First-principles data

Formula	Space group	Case	experiment	Theory	Remark	Result
Pt4Na7Sb	R3	-	-	DFT (PBEsol)	-	average DOS within approximately ±0.4 eV of the Fermi level 0.327 states/eV per atom
RuCoTi2Si8	P2/m	-	-	DFT (PBEsol)	-	average DOS within approximately ±0.4 eV of the Fermi level 0.411 states/eV per atom
In3Al3N4P2	P3m1	-	-	DFT (PBE)	-	average DOS within approximately ±0.4 eV of the Fermi level 0.088 states/eV per atom
TaNbO4	P21/c	-	-	DFT (PBE)	-	average DOS within approximately ±0.4 eV of the Fermi level 0.439 states/eV per atom
WMoTe4	Pm	-	-	rVV10	-	average DOS within approximately ±0.4 eV of the Fermi level 0.329 states/eV per atom
W3Mo5N8	P-3m1	-	-	PW91	doubtful: the cells may differ in a second way, such as a distortion that only some of them made, so their differences needn't come from the stated change	average DOS within approximately ±0.4 eV of the Fermi level 0.453 states/eV per atom
L11 PtCo	-	-	PtCo (P4/mmm): ordered moment = 1.7 μB (for Co, on a powder)	revTPSS	not the ground state	average DOS within approximately ±0.4 eV of the Fermi level 1.339 states/eV per atom; largest atomic spin magnetic moment 1.809 μB
Cu6InAuS4	R-3	-	-	DFT (PBEsol)	doubtful	average DOS within approximately ±0.4 eV of the Fermi level 0.225 states/eV per atom
Ti3C2Si MAX phase	-	(0001) in-plane biaxial strain of +3%	-	r2SCAN+rVV10	-	average DOS within approximately ±0.4 eV of the Fermi level 0.315 states/eV per atom
Sn3Sb4	Fd-3m	at p = 3 GPa	-	DFT (PBEsol)	-	average DOS within approximately ±0.4 eV of the Fermi level 0.632 states/eV per atom; ΔH relative to P63/m 245.8 meV per atom
Ta2WC3	C2/m	-	-	DFT (PBE)	-	average DOS within approximately ±0.4 eV of the Fermi level 0.357 states/eV per atom
BaSr2Nb3O9	P4/mmm	(001) in-plane biaxial strain of -2.25%	-	DFT (PBEsol)	doubtful	average DOS within approximately ±0.4 eV of the Fermi level 0.226 states/eV per atom; elastic strain energy 17.90 meV per atom
Ta2NbC3	P-6m2	-	-	WC	-	average DOS within approximately ±0.4 eV of the Fermi level 0.446 states/eV per atom
Sn6S	P-31c	-	-	vdW-DF	-	average DOS within approximately ±0.4 eV of the Fermi level 0.503 states/eV per atom
As4SeS	P-3m1	-	-	optB88-vdW	-	average DOS within approximately ±0.4 eV of the Fermi level 0.403 states/eV per atom
ZrTi2SnS8	C2/m	ε_[100] = +3%, uniaxial	-	PBE+D3(BJ)	-	average DOS within approximately ±0.4 eV of the Fermi level 0.146 states/eV per atom; elastic strain energy 1.550 meV per atom; uniaxial stress (+ tensile, − compressive) 0.906 GPa
Mo	I4/mmm	-	-	DFT (PBE)	-	average DOS within approximately ±0.4 eV of the Fermi level 0.931 states/eV per atom
Nb3MoSe8	Pmm2	-1.5% biaxial strain in the (010) plane	-	r2SCAN meta-GGA	doubtful: the k-mesh, or the interpolation on it, may be too coarse	average DOS within approximately ±0.4 eV of the Fermi level 0.595 states/eV per atom
Ti4Mo4C5	Cm	+1% biaxial strain in the (010) plane	-	r2SCAN meta-GGA	-	average DOS within approximately ±0.4 eV of the Fermi level 0.498 states/eV per atom; elastic strain energy 3.364 meV per atom; mean in-plane stress (negative in compression) 4.474 GPa
Ta4RuS8	P-3m1	(0001) in-plane biaxial strain of +3%, no out-of-plane cell relaxation	-	PBE+D3(BJ)	-	average DOS within approximately ±0.4 eV of the Fermi level 0.477 states/eV per atom; elastic strain energy 26.45 meV per atom; mean in-plane stress (negative in compression) 7.946 GPa
SrCaIr3O8	R3m	-	-	DFT (PBEsol)	doubtful: the average over energy may be far from the value at the Fermi level itself, and can even change the other way	average DOS within approximately ±0.4 eV of the Fermi level 0.470 states/eV per atom
Li3W4O12	Im-3m	-	-	r2SCAN meta-GGA	-	average DOS within approximately ±0.4 eV of the Fermi level 0.171 states/eV per atom
Mo3Sb7	Im-3m	ε_[111] = +1%, uniaxial	-	r2SCAN meta-GGA	-	average DOS within approximately ±0.4 eV of the Fermi level 0.816 states/eV per atom; elastic strain energy 1.129 meV per atom; uniaxial stress (+ tensile, − compressive) 1.683 GPa
NbZrTi2O8	Pmm2	-	-	RPBE	doubtful	average DOS within approximately ±0.4 eV of the Fermi level 0.353 states/eV per atom
LaIr3GeSi	P6/mmm	-	-	DFT (PBEsol)	-	average DOS within approximately ±0.4 eV of the Fermi level 0.294 states/eV per atom
Al4Ta3C6	R-3m	-	-	DFT (PBEsol)	-	average DOS within approximately ±0.4 eV of the Fermi level 0.213 states/eV per atom; arithmetic mean of the Voigt and Reuss shear moduli 148.0 GPa; Hill-averaged Young's modulus 366.3 GPa; C11 438.2 GPa; C12 150.1 GPa; C13 122.7 GPa
NbW3S7Se	Pm	(001) in-plane biaxial strain of +2%, no out-of-plane cell relaxation	-	DFT-LDA	doubtful: the average over energy may be far from the value at the Fermi level itself, and can even change the other way	average DOS within approximately ±0.4 eV of the Fermi level 0.229 states/eV per atom
ZrTa3Si4	Cmc21	-	-	DFT (PBEsol)	-	average DOS within approximately ±0.4 eV of the Fermi level 0.496 states/eV per atom
HfNbO4	I41/a	-	-	LAK	doubtful	average DOS within approximately ±0.4 eV of the Fermi level 0.616 states/eV per atom
Ru3IrO8	Cmmm	(010) in-plane biaxial strain of +1%	-	LAK	-	average DOS within approximately ±0.4 eV of the Fermi level 0.490 states/eV per atom; elastic strain energy 4.121 meV per atom; mean in-plane stress (negative in compression) 6.298 GPa
ReMoO6	P4212	-	-	DFT (PBEsol)	-	average DOS within approximately ±0.4 eV of the Fermi level 0.164 states/eV per atom
pyrite-type PdSe2	-	-	-	vdW-DF-cx	-	average DOS within approximately ±0.4 eV of the Fermi level 0.574 states/eV per atom